compound & symmetry & system & method & atomic volume [Å^3/atom] & experiment \\
\hline
Ag2InGaSe4 & P-3m1 & - & r2SCAN+D4 & 25.4 & - \\
Mg₄HgPbSe₄Te₂ & Cm, #8 & +3% biaxial strain in the (010) plane & HSE06 & 31.5 & - \\
Li₃MgIr₄Zn₄ & Cm, #8 & - & SevenNet-l3i5 (machine-learned potential) & 14.1 & - \\
Pt₄S₅Te₃ & Pm, #6 & - & r2SCAN+D3(BJ) & 20.8 & - \\
TiIrCuAl₅ & P3m1, #156 & +2% biaxial strain in the (0001) plane & r2SCAN & 15.6 & - \\
3R-TaS2 & R3m & +1% biaxial strain in the (0001) plane & LDA & 18.4 & unstrained TaS2 (Fmm2): volume 35.06 Å³/atom (diffraction) \\
Fe₄Co₃ & I4/mmm, #139 & at 4 GPa & SevenNet-0 (machine-learned potential) & 10.1 & - \\
HfAgSi₂ & P4/nmm, #129 & - & PBEsol & 16.2 & - \\
Ru₃Pt₂NiAl₂ & P4/mmm, #123 & - & PET-OMat-S (machine-learned potential) & 13.8 & - \\
Si₃GeC₄ & Amm2, #38 & at 12 GPa & r2SCAN & 10.6 & - \\
NO₂ & P1̄, #2 & at 4.5 GPa & PET-MAD-S 1.6+D3(BJ) (machine-learned potential) & 10.5 & NO2 (P21/c) at ambient pressure: volume 13.54 Å³/atom (228 K, diffraction) \\
Heusler MnCo₂Ge & - & -3% biaxial strain in the (001) plane & PET-OMat-S (machine-learned potential) & 11.5 & - \\